Calculated properties

When SnSi3 (Cmcm) (-3% biaxial strain in the (001) plane) is calculated with r2SCAN, the atomic volume is 22.5 Å³ per atom. We ran GFN1-xTB (tight binding) on Mo2 S8 Ta1 W1 (P3m1) (+1.5% biaxial strain in the (0001) plane) (remark: doubtful: it relaxed to a cell whose proportions differ from the given one's by over 8%) and found that its calculated bandgap energy is 0.00 eV. We ran rVV10 on Al1 Ga1 S1 Se2 (R3m) and found that its formation enthalpy is -0.79 eV atom⁻¹. When H1 Lu1 Te1 (P-6m2) is calculated with HISS, the calculated bandgap energy is 2.42 eV. We ran HSE12 on Ca1 Sb2 Zr1 (R3m) and found that its density of electronic states g(E) within roughly 0.2 eV on either side of the Fermi level is 0.188 states/eV per atom and its average Fermi velocity is 5.560 10⁵ m/s. We ran PBEsol on ZrTiAu (Imma) (remark: doubtful) and found that its λ_ep is 1.033 and its conduction-electron mean free path at room temperature is 1.156 nm. When Ca2 O3 Sr1 (P-3m1) is calculated with HSE06, the calculated bandgap energy is 4.96 eV. When Bi1 Cl1 Se1 (R3m) is calculated with r2SCAN+D3(BJ), the formation enthalpy is -0.78 eV atom⁻¹. We ran RPA@r2SCAN on Al1 B1 Ta1 Ti2 (P4/mmm) and found that its formation enthalpy is -0.30 eV atom⁻¹. We ran LDA on Cu4 La1 Lu1 Ni6 (P6/mmm) (remark: doubtful: it includes the strain energy of another functional's geometry) and found that its formation enthalpy is -0.25 eV atom⁻¹. When B2 C1 Pd2 Y1 (I4/mmm) is calculated with MS2, the formation enthalpy is -0.50 eV atom⁻¹. We ran DSH on SrPbO3 (C2/m) and found that its calculated minimum direct energy gap is 3.594 eV. In experiments on SrPbO3 (Pnma), the band gap is 1.76 eV (optical). When Cu2 La1 Mg2 (I4/mmm) is calculated with HSE06 (remark: without LO-TO splitting), the ω_max(Γ) is 285 1/cm. When Al2 Si1 Te1 (I-42d) (+0.75% shear strain between [001] and [100]) is calculated with r2SCAN, the total energy per atom referenced to zero strain is 0.192 meV per atom and the τ_shear is 0.311 GPa. We ran mBEEF on CaLi2SiSTe3 (Cm) (remark: doubtful: it relaxed to a cell whose proportions differ from the given one's by over 8%) and found that its formation enthalpy is -1.06 eV atom⁻¹. We ran PET-OMat-S+D3(BJ) (machine-learned potential) on monoclinic SiAs (at 1.5 GPa) and found that its wavenumber of the lowest-lying optical phonon at the Brillouin zone centre (negative if imaginary) is 60.38 1/cm. We ran r2SCAN+rVV10 on As3 Ga1 P2 Sb4 (I-4m2) and found that its atomic volume is 27.5 Å³ per atom. We ran PBEsol on Cd2 O6 Sr1 Te1 (R-3) (remark: doubtful) and found that its hole eff. mass (directional harmonic avg.) is 2.989 m₀. We ran PBEsol on Au1 La1 Sn1 (P6_3mc) and found that its formation enthalpy is -0.90 eV atom⁻¹. We ran LDA on Ti3S2Se4 (P-3m1) and found that its density of electronic states g(E) within roughly 0.2 eV on either side of the Fermi level is 0.313 states/eV per atom, its G_Hill is 35.71 GPa, its polycrystalline Young's modulus (Hill) is 87.37 GPa, its c11 is 136.7 GPa, its c12 is 30.18 GPa and its c13 is 22.22 GPa. We ran r2SCAN+D3(BJ)-ATM on CsLuO2 (P63/mmc) (on the lattice of RbLuO2) (remark: without LO-TO splitting) and found that its ω_max(Γ) is 533 1/cm. We ran HSE06 on Se4 Sr5 Te1 (Immm) and found that its wavenumber of the lowest-lying optical phonon at the Brillouin zone centre (negative if imaginary) is 57.09 1/cm. We ran MACE-MPA-0+D3(BJ) (machine-learned potential) on Al1 As1 Cd1 S1 (R3m) (remark: without LO-TO splitting) and found that its ω_max(Γ) is 387 1/cm. When ZnSiPSb (Cc) is calculated with PBEsol, the transverse sound velocity v_t of the polycrystalline aggregate is 3.030 km/s and the Debye characteristic temperature from elastic data is 355.3 K. When Hf1 Mo1 S3 Te1 (P3m1) (at 4 GPa) is calculated with LDA (VWN), the density of electronic states g(E) within roughly 0.2 eV on either side of the Fermi level is 0.648 states/eV per atom. When Pt2 S1 Se1 (P-4m2) (-1% uniaxial strain along [110]) is calculated with r2SCAN, the total energy per atom referenced to zero strain is 0.219 meV per atom and the σ (uniaxial, tension positive) is -0.337 GPa. When Bi2 Cd1 Si1 (I-42d) is calculated with PET-OMAD-S (machine-learned potential), the wavenumber of the lowest-lying optical phonon at the Brillouin zone centre (negative if imaginary) is 10.13 1/cm. When Al2 Mn7 (P-3m1) is calculated with PBEsol+SOC (remark: doubtful), the density of electronic states g(E) within roughly 0.2 eV on either side of the Fermi level is 1.021 states/eV per atom, the maximum atom-resolved spin moment is 2.226 Bohr magnetons and the maximum magnitude of the site-projected orbital moment is 0.026 Bohr magnetons. We ran rVV10 on β-Ga2O3 (C2/m) (+3% biaxial strain in the (010) plane) and found that its calculated minimum direct energy gap is 1.440 eV. Experiment gives unstrained Ga2O3 (β, C2/m) a smallest direct gap of 4.9 eV (ARPES). When Ti2W (C2/m) is calculated with PBEsol, the density of electronic states g(E) within roughly 0.2 eV on either side of the Fermi level is 1.517 states/eV per atom. We ran r2SCAN on Au1 Cs1 Se2 Te1 (C2/c) (remark: doubtful) and found that its hole eff. mass (directional harmonic avg.) is 0.666 m₀. We ran MACE-MPA-0 (machine-learned potential) on Ag3 Au1 (I4/mmm) (-1% biaxial strain in the (001) plane) (remark: without LO-TO splitting) and found that its ω_max(Γ) is 144 1/cm.